DFT results

| Formula | Space group | System | experimental value | Method | Remark | Result |
|---|---|---|---|---|---|---|
| CsVF3 | P63/mmc | temperature: 300 | - | r²SCAN | - | share of the heat-carrying phonons' scattering that is by four-phonon collisions at 300 K by the Boltzmann equation in r2SCAN 31.0 %; free path beyond which half of the heat is carried at 300 K by the Boltzmann equation in r2SCAN 3.8 nm |
| Zr6AlGe | F4132 | - | - | r²SCAN | - | formation energy -0.32 eV/atom |
| SnCrSrAs2 | Pbcm, No. 57 | - | - | r²SCAN | the magnetic order is undecided | largest atomic moment 3.06 μB; magnetisation 0.29 T; size of the spin polarisation at Fermi level 43 %; lead of parallel spins over the best other order 0.0 meV per magnetic atom |
| FeMnF6 | P-3, No. 147 | - | - | HSE06 | - | net magnetic moment 0.29 μB/atom |
| manganese selenate | Cmcm, No. 63 | - | MnSeO4 (Pnma): volume = 13.39 Å³/atom (diffraction) | r²SCAN+U+rVV10 | - | volume 12.9 Å³/atom |
| cobalt pyroarsenate | P3, No. 143 | - | - | r²SCAN+U | - | largest atomic moment 2.57 μB; magnetisation 0.00 T; lead of parallel spins over the best other order -10 meV per magnetic atom |
| BiFeInTe4 | Pc | - | - | r²SCAN+rVV10 | - | largest atomic moment 3.13 μB; magnetisation 0.00 T; lead of parallel spins over the best other order -265 meV per magnetic atom |
| Cr2MnO8 | P-3, No. 147 | - | - | r²SCAN+U+rVV10 | the magnetic order is undecided | net magnetic moment 0.27 μB/atom |
| CoBTe3 | P-3m1, No. 164 | - | - | r²SCAN+rVV10 | - | formation energy -0.02 eV/atom |
| Ag2ScRuO5 | C2/m | - | - | r²SCAN | - | net magnetic moment 0.00 μB/atom |
| Sn3Rh3Fe2Ti2Zr | P3m1, No. 156 | - | - | r²SCAN | - | formation energy -0.56 eV/atom |
| SiB2CS2 | P3m1, No. 156 | - | - | r²SCAN+rVV10 | - | bulk modulus 74 GPa |
| Ta2MgN4 | P2/c, No. 13 | - | - | r²SCAN | - | formation energy -1.16 eV/atom |
| Mn2FeRhSi | P21 | - | - | r²SCAN | - | formation energy -0.37 eV/atom |
| VAg2LiO4 | P4_2/mcm, No. 132 | - | - | r²SCAN | - | formation energy -1.65 eV/atom |
| PdCu2GeO5 | P2/m, No. 10 | - | - | r²SCAN | - | net magnetic moment 0.00 μB/atom |
| CaPbB2O6 | R-3, No. 148 | - | - | HSE06 | - | theoretical least direct gap 4.18 eV; theoretical band gap with spin-orbit coupling 3.65 eV |
| WO3 | P4mm | - | WO3 (P21/c): density = 7.16 g/cm³, cohesive energy = 2439.8 kJ/mol (standard enthalpy of atomisation at 298 K) | r²SCAN | - | density 6.91 g/cm³; cohesive energy 6.42 eV/atom |
| NiW3 | P-1, No. 2 | - | - | r²SCAN | - | formation energy 0.02 eV/atom |
| ditantalum silicide | I4/mcm, No. 140 | - | density = 13.54 g/cm³ (X-ray) | r²SCAN | - | density 13.49 g/cm³; cohesive energy 7.47 eV/atom; states at Fermi level 0.475 per eV per atom |
| Al4MnY | F-43m, No. 216 | - | - | r²SCAN | - | formation energy -0.24 eV/atom |
| Bi2SnBe | P4/nmm, No. 129 | - | - | r²SCAN+rVV10 | - | density 8.45 g/cm³; energy above competing phases 283 meV/atom; cohesive energy 2.83 eV/atom; states at Fermi level 0.42 per eV per atom |
| CoMoSi | Cmcm, No. 63 | - | - | r²SCAN | - | density 8.45 g/cm³; cohesive energy 5.43 eV/atom; states at Fermi level 0.622 per eV per atom |
| Au2HfO5 | P21/c | - | - | r²SCAN | - | formation energy -1.48 eV/atom |